DFT results

vdW-DF3-opt1 gives zirconium monosulfide [P4/nmm] a V/N of 18 Å^3/atom. As measured, it has a volume of 19.88 Å³/atom (diffraction).

DFT-HSE06 gives LaNaS2 [R3m] a V/N of 26 Å^3/atom.